DFT results

Ir by PET-MAD-S 1.6 (machine-learned potential) => shear modulus (VRH average) 181.9 GPa, Young's modulus (Voigt–Reuss–Hill average) 446.6 GPa, C11 474.1 GPa, C12 173.1 GPa, C44 206.3 GPa; vs experiment: shear modulus = 210 GPa (fcc, 293 K), Young's modulus = 524 GPa (bulk value), C11 = 600 GPa (fcc, single crystal, 298 K), C12 = 242 GPa (fcc, 298 K), C44 = 270 GPa (0 K)